Calculated properties

| Compound | Space group | Case | measured | Functional | Remark | Result |
|---|---|---|---|---|---|---|
| LiAg2PCl6 | R3 | - | - | HSE06+D3 | - | mean atomic volume 33.1 Å³/atom |
| Ag2CuO4Ru | #10 | with the lattice vectors of FeAg2CuO4 | - | r²SCAN | - | ⟨d_NN⟩ 1.978 Å; mean bond length between the Ru site and its 6 nearest neighbours 1.968 Å |
| AgEu2Ga7 | #115 | - | - | PBE+U | - | magnetic moment per atom 0.00 Bohr magnetons per atom |
| L10 iron platinum | - | - | ordered moment 2.8 μB (for Fe, by neutron diffraction, on a bulk sample) | PBEsol | - | electronic density of states near the Fermi level (within about 0.2 eV) 0.647 states/eV per atom; mean Fermi speed 5.120 10⁵ m/s; spin polarization near the Fermi level -34.83 %; highest spin moment of any atom 2.855 Bohr magnetons |
| AgCoRu | #156 | - | - | PBEsol | doubtful | electronic density of states near the Fermi level (within about 0.2 eV) 0.939 states/eV per atom; spin polarization near the Fermi level -26.44 %; highest spin moment of any atom 1.761 Bohr magnetons |
| Heusler FeCo2In | Fm-3m | - | - | BEEF-vdW | - | elastic stiffness constant C12 125.8 GPa; elastic stiffness constant C44 88.08 GPa; highest spin moment of any atom 2.846 Bohr magnetons; Hill-averaged Poisson ratio 0.319; isotropic aggregate V_P 5.119 km/s; polycrystalline shear wave velocity 2.638 km/s |
| Br2Cl4SeTl2 | #139 | - | - | PET-OMat-S (machine-learned potential) | - | mean atomic volume 30.5 Å³/atom |
| CdI2-type stannic selenide | - | biaxially strained by -0.75% in the (10-10) plane | unstrained SnSe2 (CdI2 type, P-3m1): smallest direct gap 1.97 eV (single crystal, 77 K, allowed direct transitions, optical absorption edge) | N12-SX | - | calculated minimum direct band gap 1.913 eV; hole eff. mass (directional harmonic avg.) 0.415 m₀ |
| Ca6HfS8 | #225 | uniaxial [111] strain of +3% | - | r²SCAN | - | calculated minimum direct band gap 2.637 eV |
| CsKTeSe | P3m1 | - | - | PET-OMat-S (machine-learned potential) | - | bulk modulus B 12 GPa |
| PdTeBr | C2/m | - | - | vdW-DF-cx | - | calculated minimum direct band gap 0.798 eV |
| CoMoTi | #44 | - | - | r²SCAN | without LO-TO splitting | ω_max(Γ) 288 cm^-1 |
| CuF6InRb | #162 | - | - | HLE17 | - | electronic density of states near the Fermi level (within about 0.4 eV) 0.255 states/eV per atom; spin polarization near the Fermi level -82.40 %; highest spin moment of any atom 0.731 Bohr magnetons |
| Ga2STe | #123 | at p = 1 GPa | - | LDA | - | electronic density of states near the Fermi level (within about 0.2 eV) 0.349 states/eV per atom; mean Fermi speed 8.921 10⁵ m/s |
| barium iron molybdenum oxide | #123 | - | Ba2FeMoO6 (Fm-3m): saturation moment per atom 0.37 μB (polycrystal, 8 K, SQUID magnetometry) | PBEsol | - | magnetic moment per atom 0.35 Bohr magnetons per atom |
| gadolinium ditelluride | #129 | uniaxial [001] strain of +2% | - | N12-SX | - | magnetic moment per atom 2.34 Bohr magnetons per atom |
| PdAu3In6 | P3m1 | - | - | MACE-MPA-0 (machine-learned potential) | - | mean atomic volume 23.8 Å³/atom |
| Hf2In2C | R-3m | - | - | PET-OMAD-S (machine-learned potential) | without LO-TO splitting | ω_max(Γ) 608 cm^-1 |
| C11H8BrN3O | #2 | at p = 2 GPa | - | LDA | - | hole eff. mass (directional harmonic avg.) 1.930 m₀ |
| C6SiSn | #38 | uniaxial [010] strain of -1% | - | rev-vdW-DF2 | doubtful: the k-mesh, or the interpolation on it, may be too coarse | reflectance at 589 nm 20.21 %; index of refraction n for 589 nm light 2.222; imaginary part of the refractive index at 589 nm 0.871 |
| Ag2F8IrSr | #10 | - | - | r²SCAN | - | formation energy per atom -2.14 eV/atom |
| KInSe2 | I-42d | - | KInSe2 (C2/c): optical gap 2.71 eV (at an unstated temperature, from a Tauc plot of absorption, on a film) | DD-r2SCANH | - | calculated VBM–CBM gap 2.95 eV |
| C22H12S2 | P21 | - | - | rMS-RPBEl | - | hole eff. mass (directional harmonic avg.) 1.809 m₀ |
| AuFeNi2 | #166 | - | - | PBEsol | doubtful | magnetocrystalline anisotropy energy E_MCA (positive favors an easy axis) 0.054 meV per atom; MCA energy density (+ easy axis, − easy plane) 0.692 MJ/m³ |
| GeNi3Pt3Si5 | #99 | - | - | HSE06 | - | mean atomic volume 13.2 Å³/atom |
| Co10FeNi | #25 | - | - | EAM (force field) | - | bulk modulus B 181 GPa |
| chalcopyrite silver aluminium diselenide | - | uniaxial [001] strain of -1% | - | PBEsol | - | 50th-percentile optical transition energy 4.921 eV; E(ε) − E(0) 0.229 meV per atom; stress along the uniaxial loading direction (positive for tension) -0.289 GPa |
| molybdenum(VI) sulfide | #113 | - | - | WC | - | electronic density of states near the Fermi level (within about 0.4 eV) 0.610 states/eV per atom |
| GeS2Sc2Te2 | #44 | +1.5% [010] uniaxial strain, lateral dimensions fixed | - | PBE0 | - | calculated minimum direct band gap 1.366 eV |
| MnRuIrGa | R3m | - | - | r²SCAN | - | mean atomic volume 13.5 Å³/atom |
| MoSi4W | #129 | +2% equibiaxial strain in (001), other strain components zero | - | HSE06 | - | calculated VBM–CBM gap 0.00 eV |
| orthorhombic lanthanum lutetium oxide | - | biaxially strained by -1.2% in the (100) plane | - | PBEsol | - | mean atomic volume 14.2 Å³/atom |